Calculated properties

Au3Hf (space group Pmmn) by PET-OMATPES (a learned potential that was trained on r2SCAN), at its own relaxed structure and not DFT's → enthalpy of formation -0.51 eV/atom
zinc-blende AlP (space group F-43m) by RPBE → high-frequency dielectric constant ε∞ 7.97; vs measured: electronic permittivity = 7.6 (zincblende, 300 K)
cubic vanadium mononitride by BLYP → V spin magnetic moment ms 0.56 Bohr magnetons
AgAuTe4 (space group P2/c) by DFT-PBEsol → a 8.845 Å, cell length b 4.356 Å, lattice parameter c 10.118 Å, interaxial angle β 124.33 deg; vs measured: b = 4.478 Å (X-ray structure refinement, on the paper's own axes)